Simulation summary

Na₃In (I4/mmm, no. 139), neutral nitrogen interstitial (Nᵢ), 32-atom cell, Na-rich by PET-OMat-S (machine-learned potential) -> formation energy 0.4 eV
ZrFePdSi₂ (I4̄m2, no. 119) by PET-OMat-S (machine-learned potential) -> VRH shear modulus G 78.50 GPa, Young's modulus (Voigt–Reuss–Hill average) 203.4 GPa, elastic stiffness coefficient c11 235.1 GPa, elastic stiffness coefficient c12 130.9 GPa, elastic stiffness coefficient c13 116.1 GPa, elastic stiffness coefficient c33 302.3 GPa
Mo₂S₃Se (P3m1, no. 156) by HSE -> theoretical largest spacing between adjacent energy levels near the Fermi level 1.244 eV, theoretical E_gap (HOMO-LUMO) 1.244 eV [observed: Mo2S3Se (alloy, P63/mmc): optical gap 1.79 eV (1 layer, photoluminescence)]
In₂Ga₃AlP₆ (C2, no. 5) by DFT-LDA (remark: doubtful) -> electron effective mass 0.14 m_0
In5GaTe6, sheet by HSE06@PBE -> theoretical VBM–CBM gap 2.2 eV
MgY₂ (R32, no. 155) by r2SCAN+rVV10 -> density of states within about 0.4 eV of the Fermi energy 1.215 states/eV per atom
CoCuGaAs(010) slab (Pmn2₁, no. 31), 5.8 Å film by RPBE (remark: doubtful: it includes the strain energy of another functional's geometry) -> surface formation energy 1.5 J m⁻²
HfTiO4 (P21/m) by HSE -> theoretical minimum vertical band gap 5.309 eV
D0a Cu₃Al(001) slab, 4.6 Å film by GGA-PBE -> surface formation energy 1.2 J m⁻²
palladium, film with its surfaces parallel to the (101̄0) planes, about 9 Å thick by GGA-PBEsol -> a 2.719 Å, unit-cell edge length b 4.565 Å, mean nearest-neighbor separation 2.657 Å, vertical distance between the top and bottom atoms 6.941 Å
monoclinic indium monoselenide, nanosheet, 1 layer by PBE+D3(BJ) -> CBM depth below vacuum 3.7 eV [observed: InSe (layered, R3m): electron affinity 4.45 eV (few layers)]
NbMoSe₄ (Cm, no. 8) by r2SCAN+D3(BJ)-ATM -> theoretical VBM–CBM gap 0.0 eV
SnSi₃O₈ (Cmmm, no. 65), neutral silicon vacancy (VSi) (site 2 of 2), 24-atom cell, from the pure elements by rSCAN (remark: doubtful: it includes the strain energy of another functional's geometry) -> formation energy 14.4 eV
PtPdSi₂(100) slab (Pmn2₁, no. 31), 7.1 Å film by GGA-PBE -> workfunction 4.8 eV
cubic silver oxide(111) slab, 8.3 Å film by DFT-LDA -> E_vac − E_VBM 5.6 eV
Ta₂NbSi₆ (C222, no. 21), neutral niobium vacancy (VNb), 36-atom cell, from the pure elements by PET-OMat-S (machine-learned potential) -> formation energy 4.0 eV
antifluorite Rh₂As by GGA-PBEsol -> density of states within about 0.4 eV of the Fermi energy 0.385 states/eV per atom
rutile VO2 (P42/mnm), Bi substituting for V, under +2.4% of biaxial strain in the (001) plane, 25% Bi by WC -> density of states within about 0.4 eV of the Fermi energy 0.439 states/eV per atom, spin polarization P close to the Fermi level 78.96 %, total magnetization of the cell 2.011 μ_B, maximum atom-resolved spin moment 0.848 μ_B
Pb₃S₂Se(010) slab (Immm, no. 71), 6.0 Å film by GGA-PBEsol -> surface formation energy 0.2 J m⁻²
K₄IrO₄(100) slab (I4/m, no. 87), 11.7 Å film by GGA-PBEsol -> magnetization M 0.3 μB per atom
Al2NP (R3m) by GGA-PBEsol -> VRH shear modulus G 43.18 GPa, Young's modulus (Voigt–Reuss–Hill average) 114.4 GPa, elastic stiffness coefficient c11 156.9 GPa, elastic stiffness coefficient c12 70.13 GPa, elastic stiffness coefficient c13 74.40 GPa, elastic stiffness coefficient c33 250.8 GPa
lithium thiogallate(100) slab (Pmn2₁, no. 31), 9.5 Å film by GGA-PBEsol -> mean nearest-neighbor separation 2.251 Å, film thickness measured between the outermost atomic centers 8.278 Å, shortest interatomic distance 2.142 Å
Ti₂Ag(001) slab (I4/mmm, no. 139), 6.0 Å film by GGA-PBE -> density of states within about 0.2 eV of the Fermi energy 2.407 states/eV per atom
ZrTi₂N₃(101̄0) slab (P3̄m1, no. 164), 5.4 Å film by GGA-PBE -> surface formation energy 2.6 J m⁻²